ordered W₀.₅Mo₀.₅S₂ (space group P6̄m2, hexagonal) | DFT (LDA) | calculated E_g: 0.73 eV [lab value: W0.5Mo0.5S2 (alloy, P63/mmc): band gap = 1.4 eV (photoluminescence at ambient conditions)]
InGaSeTe, two-dimensional crystal, 2L, θ = 180°, Se atop In | HSE06@PBE | calculated E_g: 0.78 eV
GeSnO4 (space group P21/m) | RPBE | calculated E_g: 0.52 eV
Sb₂Se₂Te, two-dimensional crystal, parallel bilayer, Se-on-Se stacking | PBE+D3(BJ) | calculated E_g: 0.35 eV